r2SCAN meta-GGA predicts that Ca on the Sn site (Ca_Sn) in L12 Ni3Sn (1/8 substitution) has a near-Fermi-level density of states (DOS, window half-width ≈ 0.4 eV) of 0.860 states/eV per atom.
TM gives a neutral vacancy on the In sublattice (V_In) in Zr4InC2Se (No. 187) (supercell size: 32 atoms) a near-Fermi-level density of states (DOS, window half-width ≈ 0.4 eV) of 0.358 states/eV per atom.
DFT (PBEsol) predicts that CrAl12 (No. 204) has a near-Fermi-level density of states (DOS, window half-width ≈ 0.4 eV) of 0.401 states/eV per atom, an isotropic shear modulus μ (Hill approximation) of 59.70 GPa, a Hill-averaged Young's modulus of 147.9 GPa, an elastic constant C11 of 174.5 GPa, an elastic constant C12 of 54.31 GPa and an elastic constant C44 of 59.44 GPa.
r2SCAN meta-GGA gives Al on the Ga site (Al_Ga) in AgZnGa (No. 156) (1/9 substitution) (remark: doubtful) a near-Fermi-level density of states (DOS, window half-width ≈ 0.4 eV) of 0.329 states/eV per atom.
r2SCAN+D3(BJ) predicts that Ir3PtGe4 (Pm) has a near-Fermi-level density of states (DOS, window half-width ≈ 0.4 eV) of 0.349 states/eV per atom.
DFT-LDA predicts that a (001)-oriented surface of titanium arsenide (TiAs) (No. 198) (12.5 Å thick film) has a near-Fermi-level density of states (DOS, window half-width ≈ 0.4 eV) of 0.647 states/eV per atom.
BEEF-vdW predicts that BaCa3Zn4Sn4 (No. 8) has a near-Fermi-level density of states (DOS, window half-width ≈ 0.4 eV) of 0.175 states/eV per atom.
DFT (PBEsol) predicts that a neutral V vacancy in VCrMnSi (F-43m) (32-atom cell) has a near-Fermi-level density of states (DOS, window half-width ≈ 0.4 eV) of 0.792 states/eV per atom, a spin polarization near the Fermi level of -33.54 %, a net μ_spin per cell of 18.95 μ_B and a maximum atom-resolved spin moment of 1.723 μ_B.
r2SCAN meta-GGA predicts that a neutral Cu vacancy in AuCu4In (F-43m) (24-atom cell) has a near-Fermi-level density of states (DOS, window half-width ≈ 0.4 eV) of 0.321 states/eV per atom.
HSE06 hybrid DFT gives a neutral Pt vacancy in PtNi3GeSi3 (R3) (32-atom cell) a near-Fermi-level density of states (DOS, window half-width ≈ 0.4 eV) of 0.296 states/eV per atom.
r2SCAN+SOC predicts that Li on the Ga site (Li_Ga) (5-fold site) in LaZnGa3 (No. 107) (1/15 substitution) has a near-Fermi-level density of states (DOS, window half-width ≈ 0.4 eV) of 0.283 states/eV per atom.
AM05 predicts that a neutral vacancy on the Pd sublattice (V_Pd) (site 4 of 4) in YNb2Pd9 (No. 139) (supercell size: 24 atoms) has a near-Fermi-level density of states (DOS, window half-width ≈ 0.4 eV) of 0.512 states/eV per atom.
HSE06 hybrid DFT gives As on the Nb site (As_Nb) in niobium monoxide (NbO) (No. 221) (1/12 substitution) a near-Fermi-level density of states (DOS, window half-width ≈ 0.4 eV) of 0.199 states/eV per atom.
DFT (PBEsol) predicts that Al on the Si site (Al_Si) in CoPdSi (No. 129) (1/8 substitution) has a near-Fermi-level density of states (DOS, window half-width ≈ 0.4 eV) of 0.905 states/eV per atom, a spin polarization near the Fermi level of -26.03 %, a net μ_spin per cell of 2.465 μ_B and a maximum atom-resolved spin moment of 0.433 μ_B.
DFT (PBEsol) predicts that Y6Ru8BiSb (No. 10) has a near-Fermi-level density of states (DOS, window half-width ≈ 0.4 eV) of 0.626 states/eV per atom and an alloy formation enthalpy from the R-3m parent compounds Y3Ru4Sb and Y3Ru4Bi of 0.143 meV per atom.
r2SCAN meta-GGA gives Ti2Si3Ge (No. 5) a near-Fermi-level density of states (DOS, window half-width ≈ 0.4 eV) of 0.338 states/eV per atom and an alloy formation enthalpy from the Fddd parent compounds TiSi2 and TiGe2 of 19.23 meV per atom.
Experimentally, SrFeO3 (Pm-3m) has an ordered moment of 2.7 μB (perovskite, for Fe, 77 K, helical spin structure). DFT-LDA gives cubic perovskite strontium ferrate(IV) (No. 221) a near-Fermi-level density of states (DOS, window half-width ≈ 0.4 eV) of 0.259 states/eV per atom, a spin polarization near the Fermi level of -34.57 % and a maximum atom-resolved spin moment of 2.714 μ_B.
HSE06 hybrid DFT gives HfCo4Ag (F-43m) a near-Fermi-level density of states (DOS, window half-width ≈ 0.4 eV) of 0.412 states/eV per atom, a spin polarization near the Fermi level of -17.53 % and a maximum atom-resolved spin moment of 1.926 μ_B.
r2SCAN+D3(BJ) predicts that Bi on the Se site (Bi_Se) (site 3 of 7) in TiMo3Se7Te (No. 1) (1/14 substitution) has a near-Fermi-level density of states (DOS, window half-width ≈ 0.4 eV) of 0.501 states/eV per atom.
r2SCAN+D3(BJ)-ATM gives Sc on the Ti site (Sc_Ti) (site 2 of 2) in Ti4InC2P (No. 187) (1/16 substitution) a near-Fermi-level density of states (DOS, window half-width ≈ 0.4 eV) of 0.464 states/eV per atom.
r2SCAN+rVV10 gives a neutral vacancy on the Te sublattice (v_Te) (next to 3 Cr) in InCr3VTe8 (No. 160) (supercell size: 26 atoms) a near-Fermi-level density of states (DOS, window half-width ≈ 0.4 eV) of 0.317 states/eV per atom, a spin polarization near the Fermi level of 85.82 %, a net μ_spin per cell of 21.98 μ_B and a maximum atom-resolved spin moment of 3.535 μ_B.
r2SCAN+D3(BJ)-ATM predicts that the neutral O interstitial (O_i) in Ti2Mo6CN3 (No. 5) (supercell size: 36 atoms) has a near-Fermi-level density of states (DOS, window half-width ≈ 0.4 eV) of 0.445 states/eV per atom.
r2SCAN meta-GGA gives As on the N site (As_N) (next to 6 Ta) in Ta2MoN3 (No. 187) (1/12 substitution) a near-Fermi-level density of states (DOS, window half-width ≈ 0.4 eV) of 0.323 states/eV per atom.
HISS gives barium disilicide (BaSi2) (No. 12) (remark: doubtful: the average over energy may be far from the value at the Fermi level itself, and can even change the other way) a near-Fermi-level density of states (DOS, window half-width ≈ 0.4 eV) of 0.280 states/eV per atom.
vdW-DF-cx predicts that Mn5NiS8 (No. 119) has a near-Fermi-level density of states (DOS, window half-width ≈ 0.4 eV) of 0.539 states/eV per atom, a spin polarization near the Fermi level of -38.07 % and a maximum atom-resolved spin moment of 3.302 μ_B.
HSE06 hybrid DFT predicts that Pt2Pd8Sn (No. 12) has a near-Fermi-level density of states (DOS, window half-width ≈ 0.4 eV) of 0.803 states/eV per atom.
DFT (PBEsol) gives Ga on the Co site (Ga_Co) in ScCo4Al (No. 216) (1/16 substitution) a near-Fermi-level density of states (DOS, window half-width ≈ 0.4 eV) of 1.146 states/eV per atom, a spin polarization near the Fermi level of -38.35 % and a maximum atom-resolved spin moment of 1.025 μ_B.
DFT (PBEsol) gives ScTaC2 (No. 59) a near-Fermi-level density of states (DOS, window half-width ≈ 0.4 eV) of 0.163 states/eV per atom, an isotropic shear modulus μ (Hill approximation) of 182.1 GPa, a Hill-averaged Young's modulus of 438.7 GPa and a Hill-averaged Poisson ratio of 0.205.
r2SCAN meta-GGA predicts that a neutral Ir-on-Ni antisite in IrNiSi (P4/nmm) (24-atom cell) has a near-Fermi-level density of states (DOS, window half-width ≈ 0.4 eV) of 0.730 states/eV per atom.
TM gives a neutral vacancy on the Pd sublattice (V_Pd) (site 3 of 4) in Ca2Pd7GaP3 (No. 119) (supercell size: 26 atoms) a near-Fermi-level density of states (DOS, window half-width ≈ 0.4 eV) of 0.397 states/eV per atom.
When FeAl (Pm-3m) is measured, the ordered moment is 0 μB (for Fe). SOGGA11 predicts that FeAl (Imma) has a near-Fermi-level density of states (DOS, window half-width ≈ 0.4 eV) of 0.986 states/eV per atom, a spin polarization near the Fermi level of -9.78 % and a maximum atom-resolved spin moment of 1.515 μ_B.
optB88-vdW predicts that MgLa2Sn8 (No. 123) has a near-Fermi-level density of states (DOS, window half-width ≈ 0.4 eV) of 0.540 states/eV per atom.